{"compound": "BaPbSr₂Hf₄O₁₂", "space_group": "I4/mmm", "system": "10 GPa", "method": "PBE", "V/N [Å^3/atom]": 13.7}
{"compound": "hexagonal GST-124", "space_group": "R3̄m", "method": "rVV10", "V/N [Å^3/atom]": 32.5}
{"compound": "Mg₂ZnN₂", "space_group": "I4/mmm", "method": "r²SCAN+D3(BJ)", "V/N [Å^3/atom]": 11.6}
{"compound": "α-germanium", "system": "1.5 GPa", "method": "GFN1-xTB (tight binding)", "V/N [Å^3/atom]": 23.9, "lab value": "Ge (Fd-3m) at ambient pressure: volume 22.64 Å³/atom (298 K, diffraction)"}
{"compound": "Ga2AlN3", "space_group": "P3m1", "system": "at 8 GPa", "method": "PBEsol", "V/N [Å^3/atom]": 10.6}
{"compound": "Cr₄AlN₃", "space_group": "P6₃/mmc", "method": "PBEsol", "V/N [Å^3/atom]": 9.7}
{"compound": "MgCd2Zn3O6", "space_group": "Cm", "system": "+1.5% uniaxial strain along [001]", "method": "PBEsol", "V/N [Å^3/atom]": 13.3}
{"compound": "ordered GaP₀.₂₅As₀.₂₅Sb₀.₅", "space_group": "I4̄", "method": "LDA", "V/N [Å^3/atom]": 24.0}
{"compound": "Si2N2O", "space_group": "Cmc21", "system": "+1.2% biaxial strain in the (010) plane", "method": "PET-OMAD-S (machine-learned potential)", "V/N [Å^3/atom]": 12.2, "lab value": "unstrained Si2N2O (Cmc21): volume 11.70 Å³/atom (diffraction)"}
{"compound": "K₂PbSiTe₄", "space_group": "C2/m", "method": "PBE", "V/N [Å^3/atom]": 34.3}
{"compound": "NbW", "space_group": "Cmmm", "method": "SevenNet-l3i5 (machine-learned potential)", "V/N [Å^3/atom]": 17.1}
{"compound": "SiGe", "space_group": "Pmma", "method": "CHGNet 0.3.0 (machine-learned potential)", "V/N [Å^3/atom]": 22.0}
{"compound": "BaSn₂", "space_group": "P3̄m1", "method": "PET-OMat-S (machine-learned potential)", "V/N [Å^3/atom]": 36.7, "lab value": "volume 34.65 Å³/atom (293 K, diffraction)"}
{"compound": "Fe₃Co₁₀Pt", "space_group": "P3m1", "system": "(0001) biaxial strain, ε = +1%", "method": "EAM (force field)", "V/N [Å^3/atom]": 11.6}
{"compound": "SnWO₅", "space_group": "Amm2", "method": "PBE", "V/N [Å^3/atom]": 14.5}
{"compound": "YNbO₄ (yttrium orthoniobate)", "space_group": "P4̄m2", "method": "LDA", "V/N [Å^3/atom]": 11.1, "lab value": "YNbO4 (C2/c): volume 12.36 Å³/atom (diffraction)"}
{"compound": "SiGe7", "space_group": "Pmm2", "system": "+1% biaxial strain in the (001) plane", "method": "LDA", "V/N [Å^3/atom]": 22.5}
{"compound": "MgAuP", "space_group": "P6̄2m", "method": "PBE", "V/N [Å^3/atom]": 17.7}
{"compound": "TaNb₂Ru₃", "space_group": "P4/mmm", "system": "(100) biaxial strain, ε = -3.6%", "method": "SevenNet-0 (machine-learned potential)", "V/N [Å^3/atom]": 16.2}
{"compound": "pyrochlore lanthanum hafnium oxide", "space_group": "Fd3̄m", "method": "PBE", "V/N [Å^3/atom]": 14.3}
{"compound": "Ti₂CSn MAX phase", "method": "PET-MAD-S 1.6 (machine-learned potential)", "V/N [Å^3/atom]": 15.0}
{"compound": "grattarolaite (Fe₃PO₇)", "space_group": "R3m", "method": "MACE-MPA-0 (machine-learned potential)", "remark": "not the ground state", "V/N [Å^3/atom]": 12.3, "lab value": "volume 11.54 Å³/atom (diffraction)"}
{"compound": "Ti", "space_group": "Im-3m", "method": "LDA", "V/N [Å^3/atom]": 16.0, "lab value": "volume 17.68 Å³/atom (298 K, diffraction)"}
{"compound": "CoAg₃Cu₂Sn₆", "space_group": "P3̄m1", "method": "r2SCAN", "V/N [Å^3/atom]": 20.4}